ordered Sn$_{0.8125}$Si$_{0.1875}$ [P3m1, no. 156] was studied in MACE-MPA-0 (machine-learned potential), where its elastic constant C44 equals 10.55 GPa.

gray selenium (Se) (ε$_{biax}$ = -1% in the (0001) plane) was studied in PBE+D3(BJ), where its strain normal to the (0001) plane equals 0.556 %.

MgPbCSe [R3m, no. 160] was studied in DFT-PBEsol, where its density equals 5.904 g/cm³, its mean distance to the nearest neighbour equals 2.319 Å, its lattice constant a equals 3.916 Å, its lattice constant c equals 20.49 Å and its mean distance from the Pb site to its first shell of neighbours equals 2.128 Å.

PbCaHf$_{2}$O$_{6}$ [P4/mmm, no. 123] was studied in DFT-PBE, where its lowest optical phonon at the zone centre (negative if imaginary) equals -189.9 cm⁻¹.

Within DFT-PBE, ordered In$_{0.75}$Al$_{0.25}$N [P$\bar{4}$3m, no. 215] is found to have a density of 6.108 g/cm³, a mean distance to the nearest neighbour of 2.026 Å, a lattice constant a of 4.880 Å and a mean distance from the In site to its 4 nearest neighbours of 2.180 Å.

Ge2TaZr [Pmm2] (-1.6% uniaxial strain along [010]) was studied in DFT-PBE, where its volume equals 18.3 Å³/atom.

CdPt$_{3}$ [Pm$\bar{3}$m, no. 221] was studied in r2SCAN+rVV10, where its elastic constant C44 equals 81.88 GPa, its Poisson's ratio (Hill average) equals 0.374, its longitudinal speed of sound in a polycrystal equals 4.085 km/s, its transverse speed of sound in a polycrystal equals 1.833 km/s and its elastic Debye temperature equals 244.3 K.

Within SevenNet-l3i5 (machine-learned potential), ordered LiNb$_{0.5}$Ta$_{0.5}$O$_{3}$ [R$\bar{3}$, no. 148] is found to have an elastic constant C44 of 95.85 GPa, a Poisson's ratio (Hill average) of 0.244, a longitudinal speed of sound in a polycrystal of 6.593 km/s, a transverse speed of sound in a polycrystal of 3.838 km/s and an elastic Debye temperature of 569.4 K.

Within vdW-DF-cx, 4H-Ag [P63/mmc] (-1.2% biaxial strain in the (0001) plane) is found to have a density of states within about 0.2 eV of the Fermi level of 0.267 states/eV per atom, a mean Fermi velocity of 13.99 10⁵ m/s and a mean in-plane stress, positive in tension of -2.763 GPa.

Within DFT-PBE, V$_{4}$NiAs [P4/mcc, no. 124] is found to have a volume of 13.5 Å³/atom.

Experimentally, unstrained CrVO4 (Cmcm) has a volume of 11.38 Å³/atom (diffraction). orthorhombic chromium(III) vanadate [Cmcm, no. 63] (ε$_{biax}$ = +0.8% in the (010) plane) was studied in DFT-PBEsol (remark: not the ground state), where its volume equals 11.5 Å³/atom.

Within DFT-PBEsol, GeSi$_{2}$O$_{6}$ [C2, no. 5] (ε$_{biax}$ = -1% in the (001) plane) is found to have a volume of 12.9 Å³/atom.

Within DFT-PBE, RuCu$_{3}$ [C2/m, no. 12] (in the CoCu$_{3}$ lattice) is found to have a computed band gap of 0.00 eV.

Co$_{2}$NiSi$_{6}$ [I4/mmm, no. 139] ((110) plane strained biaxially by +1.6%, remaining dimensions unchanged) was studied in GFN1-xTB (tight binding), where its energy relative to the unstrained cell equals 6.113 meV/atom and its mean in-plane stress, positive in tension equals 4.062 GPa.

Within vdW-DF-C09, Fe$_{3}$Co$_{4}$PtPd$_{4}$ [Pmm2, no. 25] (in the Fe$_{3}$Co$_{4}$PtNi$_{4}$ lattice) is found to have a density of states within about 0.4 eV of the Fermi level of 0.857 states/eV per atom, a spin polarisation near the Fermi level of -23.49 % and a largest spin moment on one atom of 2.757 μB.

LiBS$_{2}$ (lithium metathioborate) [R3m, no. 160] was studied in DFT-PBEsol, where its volume equals 15.0 Å³/atom.

CdSnO$_{3}$ (cadmium metastannate) [C2/m, no. 12] was studied in DFT-PBEsol (remark: doubtful), where its lattice constant a equals 11.88 Å.

Within DFT-PBEsol, ordered Ta$_{1.5}$Nb$_{0.5}$Se$_{5}$ [Pm, no. 6] is found to have a mean distance from the Se site to its first shell of neighbours of 2.532 Å.

HfTaNbN$_{3}$ [Imm2, no. 44] was studied in PET-OMat-S (machine-learned potential), where its lowest optical phonon at the zone centre (negative if imaginary) equals -87.12 cm⁻¹.

Zn3Si2GeN6 [P31m] (+1.6% uniaxial strain along [11-20]) was studied in PET-OMat-S (machine-learned potential), where its volume equals 11.3 Å³/atom.

Within DFT-PBEsol, Li$_{4}$NCl [R$\bar{3}$m, no. 166] (ε$_{biax}$ = -3% in the (0001) plane) is found to have a static dielectric constant of 8.8.

ZrGeSi$_{2}$O$_{8}$ [P2/m, no. 10] was studied in rigid-ion Morse (force field), where its lowest optical phonon at the zone centre (negative if imaginary) equals -154.5 cm⁻¹.

MgLu$_{2}$O$_{4}$ [I4/mmm, no. 139] (under 6 GPa pressure) was studied in MACE-MPA-0+D3(BJ) (machine-learned potential), where its lowest optical phonon at the zone centre (negative if imaginary) equals -98.89 cm⁻¹.

Within RPBE, PtCo$_{3}$GeS$_{2}$ [R$\bar{3}$m, no. 166] (in the PtCo$_{3}$SnS$_{2}$ lattice) is found to have a computed band gap of 0.00 eV.